Computed values

NaMgSnPS (P6_3mc) by r2SCAN+rVV10 → volume 22.4 Å³ per atom
TaVBC (Cmcm), (010) surface by r2SCAN (remark: on (010), O next to Ta, H to C) → energy of H2O's fragments side by side in r2SCAN -0.66 eV
Tm2O2S (P-3m1) by r2SCAN+rVV10 → shear modulus 78.4 GPa, Young's modulus 199 GPa
AlV2O6F·2H2O (C2/m), scheme: MBD-FI, parts: layers by HSE06+MBD-FI (on r2SCAN+rVV10's structures) → exfoliation energy in HSE06+MBD-FI 45.8 meV/Å²
Ru2PtZn2Ga4 (I4/mmm) by r2SCAN → shear modulus 61.8 GPa, Young's modulus 165 GPa
Zn4FeAlO7 (P2/m) by r2SCAN+U → mean surface energy of the equilibrium shape 0.46 J/m², share of the equilibrium shape on its main form of face 39 %, flatness of the equilibrium shape 1.49, elongation of the equilibrium shape 1.91, sphericity of the equilibrium shape 0.80, formation energy of a 5 nm particle -1.810 eV per atom
La2O2Te(102) slab (I4/mmm) by r2SCAN+rVV10 → surface energy 0.94 J/m²
Bi2W2O9 (Cmc2_1) by r2SCAN → volume 13.6 Å³ per atom [measured: Bi2W2O9 (Pbcn): volume 13.41 Å³/atom (298 K, diffraction)]
PbGe12Si11O48(01-1) slab (P1) by r2SCAN → surface energy 1.20 J/m²
Y3Ge4SiBr (Pmmn) by r2SCAN+rVV10 → net moment 0.00 μB per atom
Ca3Zr5O13 (P-1) by r2SCAN → shear modulus 59 GPa, Young's modulus 155 GPa
KCuCO3 (Cmce) by r2SCAN → shear modulus 18 GPa, Young's modulus 46 GPa
FeCoH (P2/m) by r2SCAN → density 6.61 g/cm³, energy above competing phases 142 meV/atom, cohesive energy 3.91 eV/atom, states at Fermi level 0.33 per eV per atom
SnO(SO4) (C2/c) by HSE06 → calculated band gap 4.33 eV
KTiW3Si8N16 (P63/mmc) by r2SCAN → bulk modulus 101 GPa
ZnTaReON3(110) slab (P-4m2) by r2SCAN → surface energy 1.50 J/m²
Sb(BF4)F4(041) slab (Cmcm) by r2SCAN+rVV10 → surface energy 0.13 J/m²
Y3OsO7 (Cmcm) by HSE06 → calculated band gap 2.38 eV
NbGaGe (Fdd2) by r2SCAN+rVV10 → shear modulus 105 GPa, Young's modulus 256 GPa
In2Se3 (Fddd) by r2SCAN+rVV10 → energy of formation -0.65 eV per atom [measured: In2Se3 (hexagonal): formation enthalpy -343 kJ/mol, or -0.711 eV/atom]
Ba2N (R-3m), scheme: MBD-FI, parts: layers by HSE06 without dispersion (on r2SCAN+rVV10's structures) → exfoliation energy in HSE06 without a dispersion term 42.9 meV/Å²
spinel Mg2GeO4 by the study of doping limits (r2SCAN, against HSE06's band edges) → p-type doping limit above the valence-band top 1.40 eV, n-type doping limit below the conduction-band bottom 0.15 eV
Cs2Ba4Hf3Ta2O16 (I4/mmm) by r2SCAN → share of the equilibrium shape on its main form of face 85 %, flatness of the equilibrium shape 11.12, elongation of the equilibrium shape 1
CuRhO2(20-23) slab (P6_3/mmc) by r2SCAN+U → surface energy 1.54 J/m²
ZnH4As2O8 (I-42d) by r2SCAN → net moment 0.00 μB per atom
scheelite-type PbWO4(101) slab (I4_1/a) by r2SCAN → ionization potential 6.23 eV
Al4Ge3O12 (C2/c) by r2SCAN → net moment 0.00 μB per atom
PtGaSe(100) slab (P2_13) by r2SCAN → adsorption energy of H by r2SCAN -0.12 eV
Mn12Tl3Al14 (P4/mmm) by r2SCAN → energy of formation -0.23 eV per atom
SiSe2 (P21/c) by HSE06+D3 → calculated band gap 3.15 eV [measured: SiSe2 (phase not stated): band gap 2.4 eV]
GaSiO3 (P-31m) by r2SCAN → net moment 0.00 μB per atom
HgBeTe2 (P-4m2) by r2SCAN → calculated least direct gap 1.08 eV